Cu2Sb (space group P4/nmm) by PET-OMat-S (machine-learned potential) -> formation energy 0.01 eV/atom; vs experiment: formation enthalpy = -12 kJ/mol (thermochemical compilation)
MnFe3 (space group P-6m2), (11-20) surface, 4.9 Å film by PBEsol (remark: doubtful) -> E_surf 3.96 J m-2
Al2 N5 Sc3 (space group C2/m, monoclinic) by PBEsol (remark: without LO-TO splitting) -> ω_max(Γ) 718 cm^-1
Al3 N4 Sc1 (space group Pmm2, orthorhombic) by HSE06 -> computed maximum bandgap in the neighbourhood of the Fermi energy 3.909 eV, computed E_LUMO − E_HOMO 3.909 eV
zinc-blende germanium carbide (space group F-43m, cubic) by PET-OMat-S (machine-learned potential) -> ΔH_mix from the Fd-3m end members C and Ge 366.0 meV per atom
N3 Ta1 W2 (space group P-6m2, hexagonal) by LDA -> density of states N(E) averaged over approximately EF ± 0.4 eV 0.454 states/eV per atom
ScSbSTe2 (space group R3m), sheet, 3 layers by PBE+D3(BJ) (remark: doubtful) -> workfunction 3.19 eV
Pb1 S1 Se1 Sn1 (space group R3m, rhombohedral) by PBEsol -> unit-cell parameter a 4.182 Å, unit-cell parameter c 20.48 Å
BaPbO3 (space group Imma) by r2SCAN -> density ρ 8.224 g/cm³, mean distance to the closest neighbouring atom 2.278 Å, unit-cell parameter a 6.053 Å, lattice parameter b 8.546 Å, unit-cell parameter c 6.128 Å, mean separation ⟨d⟩ between lead and its 6 closest neighbors 2.176 Å; vs experiment: a = 6.007, b = 8.476, c = 6.063 Å (diffraction, on the paper's own axes); BaPbO3 (perovskite, Pm-3m): density = 8.3 g/cm³
Br1 Cd1 Cl5 Ge1, ultrathin sheet by PBE (remark: doubtful) -> electron affinity χ 4.95 eV
Al5P4As (space group Imm2), (100) surface, 7.8 Å film by PBEsol -> computed energy gap 1.28 eV
In1 N3 Sc2(100) (space group P2_1/m, monoclinic), 16.6 Å thick film by PET-MAD-S 1.6+D3(BJ) (machine-learned potential) -> E_surf 2.98 J m-2
Hf1 N4 Ti7 (space group Amm2, orthorhombic), neutral vacant titanium site (site 3 of 4), 24-atom supercell, elemental reference states by r2SCAN -> formation energy 3.95 eV
lonsdaleite-type tin(0001), hydrogen-terminated film, 7.7 Å thick by PBE -> electron affinity χ 4.58 eV
Ge5SiN8 (space group Pm), Bi substituting for Ge (site 1 of 5), 1 in 10 by MACE-MPA-0+D3(BJ) (machine-learned potential) -> substitutional energy 3.79 eV
Cd3 O4 Zn1 (space group Pm-3m, cubic) by PBEsol (remark: doubtful: it includes the strain energy of another functional's geometry) -> mixing energy relative to CdO and ZnO in the Fm-3m structure 70.73 meV per atom
Li4 S1 Se1 (space group R-3m, rhombohedral), arsenic dopant on a sulfur site, 25% As substitution by PBE -> unit-cell parameter a 4.207 Å, unit-cell parameter c 20.37 Å, average nearest-neighbor distance at the 8-coordinate dopant site 2.607 Å, change in average atomic volume 2.630 %
galena (lead(II) sulfide) (space group Fm-3m, cubic), neutral sulfur-on-lead antisite, 32 atoms per supercell by PBEsol (remark: doubtful: the moment doesn't fit the electron count, so bands are partly filled on this k-mesh) -> total magnetic moment per cell 1.72 Bohr magnetons, max. atomic spin moment ms 0.405 Bohr magnetons
Al2 Ba1 (space group Fd-3m, cubic), neutral vacant aluminum site, 24 atoms per supercell by LDA -> density of states N(E) averaged over approximately EF ± 0.4 eV 0.545 states/eV per atom
TaWO4 (space group Pmmm) by r2SCAN -> V/N 11.4 Å^3/atom
Ga3 Li1 (space group R-3m, rhombohedral), (111) biaxial strain, ε∥ = -1.6% by PBE -> density of states N(E) averaged over approximately EF ± 0.4 eV 0.343 states/eV per atom
HfZr2GeO8 (space group P2/m) by PBEsol -> static dielectric constant κ 27.7
Ge2 Mo1 Si2 W1 (space group Cmmm, orthorhombic) by PBE -> V/N 14.5 Å^3/atom
Al2Ti (space group Fm-3m), (111) surface, 17.8 Å film by PBEsol -> E_surf 1.39 J m-2